First-principles data

At the DFT (PBEsol) level, MgHgSeTe (space group R3m) shows an average volume per atom of 30 Å³ per atom.
According to PET-OMAD-S (machine-learned potential), MoWO6 (space group Fm-3m) (-1.2% biaxial strain in the (001) plane) has an average volume per atom of 13 Å³ per atom.
According to PBE+U, AlAu7Gd2P3 (space group I-4m2) has an average volume per atom of 19 Å³ per atom.
At the DFT (PBEsol) level, SnPdRhCo (space group F-43m) (at 15 GPa) shows an average volume per atom of 14 Å³ per atom.
According to DFT (PBEsol), Tl3SbS3 (space group R3m) has an average volume per atom of 26 Å³ per atom.
At the DFT (r2SCAN) level, MoW5NbTa (space group R3m) (+0.8% biaxial strain in the (0001) plane) shows an average volume per atom of 17 Å³ per atom.
According to PET-OMAD-S (machine-learned potential), W2RbO6 (space group Fd-3m) (+0.8% biaxial strain in the (001) plane) has an average volume per atom of 15 Å³ per atom.
Experiment gives In3Y (Pm-3m) a volume of 24.33 Å³/atom (diffraction). According to DFT (PBE), AuCu3-type In3Y has an average volume per atom of 25 Å³ per atom.
Experiment gives unstrained SnO2 (P42/mnm) a volume of 11.91 Å³/atom (diffraction). At the rigid-ion Morse (force field) level, anatase-type tin dioxide (-1% uniaxial strain along [110]) shows an average volume per atom of 13 Å³ per atom.
At the DFT (PBEsol) level, Ti2BaEuO6 (space group P4/mmm) shows an average volume per atom of 12 Å³ per atom.
According to PET-OMat-S (machine-learned potential), TaCoBa2O6 (space group P4/mmm) (at 12 GPa) has an average volume per atom of 13 Å³ per atom.
According to PBE+U, CrTiTl4O6 (space group C2/c) has an average volume per atom of 16 Å³ per atom.